Calculated properties

| Compound | Symmetry | System | Functional | Remark | Result | lab value |
|---|---|---|---|---|---|---|
| Ta2Mo2S5Se3 | Pm, No. 6 | biaxially strained by +1% in the (001) plane | PBE+D3(BJ) | - | longest distance from Mo to its first shell of neighbours 2.558 Å | - |
| LaSiGeTaO8 | I-4m2, No. 119 | +1.5% biaxial strain in (100), no Poisson relaxation | AM05 | - | calculated smallest direct gap 3.039 eV | - |
| CoFe | R-3m | - | GGA-PBE | - | density of states within about 0.2 eV of the Fermi level 1.084 states/eV per atom; mean Fermi velocity 2.946 10⁵ m/s; spin polarisation near the Fermi level -55.01 %; largest spin moment on one atom 2.447 μB | CoFe (ordered CsCl type, Pm-3m): ordered moment = 3.05 μB (for Fe, approximate) |
| gallium(II) sulfide (GaS) | - | 2D form | RPBE | - | hole mass (harmonic mean over directions) 3.132 m_e | - |
| beta-Si3N4 | P63/m | started as P63/m | GGA-PBEsol | - | energy of formation -1.26 eV per atom | formation enthalpy = -828 kJ/mol (powder, 298.15 K, fluorine combustion calorimetry) |
| LaLuO3 | C2/m | - | MACE-MPA-0 (machine-learned potential) | without LO-TO splitting | top optical phonon 532 cm⁻¹ | - |
| CsLiH4SO5 | Cm | -3% biaxial strain in the (001) plane | GGA-PBE | - | static permittivity 6.0 | - |
| TaPbS2 | P63/mmc, No. 194 | - | GGA-PBEsol | - | volume 21.4 Å³ per atom | - |
| hexagonal La2O3 | P-3m1 | -0.75% biaxial strain in the (10-10) plane | HSE06@PBE | - | calculated smallest direct gap 5.821 eV | La2O3 (C-form, Ia-3): optical gap = 5.6 eV (film, onset of strong absorption, UV absorption edge) |
| NbReS2Se2 | P3m1, No. 156 | - | r2SCAN+rVV10 | doubtful: it includes the strain energy of another functional's geometry | energy of formation -0.71 eV per atom | - |
| NiP2GeSe6 | C2 | on the lattice of NiP2SnSe6 | rev-vdW-DF2 | - | net moment 0.20 μB per atom | - |
| wurtzite cadmium selenide | P63mc, No. 186 | biaxially strained by +1.6% in the (0001) plane | GGA-PBEsol | - | lattice constant a 4.377 Å; lattice constant c 6.929 Å; density 5.529 g/cm³; mean distance to the nearest neighbour 2.649 Å; shortest distance from Se to its first shell of neighbours 2.649 Å; longest distance from Se to its first shell of neighbours 2.655 Å | unstrained CdSe (P63mc): a = 6.05 Å; unstrained CdSe (cadmoselite, wurtzite type, P63mc): density = 5.66 g/cm³ (X-ray density) |
| Tm2Ni3B6 | Cmmm | - | GGA-PBE | - | energy of formation -0.59 eV per atom | - |
| TaVC2 | P3m1, No. 156 | - | r²SCAN | - | net moment 0.11 μB per atom | - |
| Fe3Co3Ga2C | P4mm | +0.5% biaxial strain in the (001) plane | GGA-PBE | - | net moment 0.80 μB per atom | - |
| Li6CoAs2 | P-62m, No. 189 | - | LDA | - | net moment 0.09 μB per atom | - |
| alpha-lithium aluminum oxide | - | - | rigid-ion Morse (force field) | - | bulk modulus 187 GPa | - |
| face-centered cubic ruthenium metal | - | - | LDA | - | density of states within about 0.4 eV of the Fermi level 1.021 states/eV per atom | - |
| chalcopyrite copper gallium selenide | - | uniaxially strained by +1% along [110] | GGA-PBEsol | - | lattice constant a 5.597 Å; lattice constant c 11.01 Å; density 5.609 g/cm³; mean distance to the nearest neighbour 2.396 Å; shortest distance from Ga to its first shell of neighbours 2.434 Å; longest distance from Ga to its first shell of neighbours 2.439 Å | unstrained CuGaSe2 (chalcopyrite, I-42d): density = 5.56 g/cm³; unstrained CuGaSe2 (I-42d): a = 5.607, c = 10.99 Å |
| Au2ZnGeS4 | I-42m | at 1.5 GPa | GGA-PBEsol | doubtful | lattice constant c 11.56 Å | - |
| beta-quartz silicon dioxide | - | uniaxially strained by +1% along [0001] | Vashishta (force field) | - | energy relative to the unstrained cell 0.241 meV/atom; uniaxial stress, positive in tension 0.584 GPa | - |
| ferric vanadate (FeVO4) | Cmmm, No. 65 | - | SevenNet-0 (machine-learned potential) | - | shear modulus (Hill average) 60.47 GPa; Young's modulus (Hill average) 158.9 GPa | - |
| WRh3 | P63/mmc, No. 194 | - | r²SCAN | doubtful: it includes the strain energy of another functional's geometry | energy of formation -0.27 eV per atom | - |
| hafnium disulphide (HfS2) | - | 2D form, keeping the TiS2 lattice | GGA-PBE | - | ionization potential 5.76 eV | - |
| cubic K2SnBr6 | Fm-3m | +1.5% biaxial strain in the (001) plane | MACE-MPA-0+D3(BJ) (machine-learned potential) | - | volume 32.8 Å³ per atom | - |
| W2NCl8 | P-1 | -1% biaxial strain in the (001) plane | rev-vdW-DF2 | - | energy relative to the unstrained cell 0.676 meV/atom; mean in-plane stress, positive in tension -0.250 GPa | - |
| CsPbSnI5 | Fmmm, No. 69 | uniaxially strained by +0.5% along [010] | PET-OMAD-S (machine-learned potential) | - | energy relative to the unstrained cell 0.092 meV/atom; uniaxial stress, positive in tension 0.151 GPa | - |
| Ta2Ag | Cmmm | - | GGA-PBE | - | energy of formation 0.30 eV per atom | - |
| ZnSiCl6 | P-3, No. 147 | - | r²SCAN | - | volume 23.0 Å³ per atom | - |
| CrFeCoNi | Pmm2 | - | MACE-MPA-0 (machine-learned potential) | - | energy of formation 0.06 eV per atom | - |
| InGe2NbO6 | P4/mmm | - | r²SCAN | - | calculated band gap 1.03 eV | - |
| LaY2AlO6 | Cm | - | MACE-MPA-0+D3(BJ) (machine-learned potential) | without LO-TO splitting | top optical phonon 638 cm⁻¹ | - |